formula; space group; case; method; result; observed
orthorhombic TlTaO₄ (thallium tantalum oxide); Cmc2₁, No. 36; -1.6% isotropic strain within the (001) plane; PBE; "strain energy per atom 5.980 meV atom⁻¹; avg. in-plane stress (+ = tension) -4.002 GPa"; -
defect chalcopyrite zinc thiogallate; -; -0.5% strain applied along the [100] axis; PBEsol; "hole effective mass (harmonic mean over directions) 0.434 m_0; strain energy per atom 0.103 meV atom⁻¹; σ_uniaxial (tensile > 0) -0.240 GPa"; -
zinc blende beryllium sulfide; F-43m, No. 216; -1% strain applied along the [001] axis; PBE0@PBE; computed energy gap 4.7 eV; unstrained BeS (F-43m): band gap = 5.5 eV
WC-type niobium nitride; P-6m2, No. 187; -2.4% isotropic strain within the (10-10) plane; LDA; average volume per atom 10 Å³/atom; unstrained NbN (P-6m2): volume = 10.44 Å³/atom (diffraction)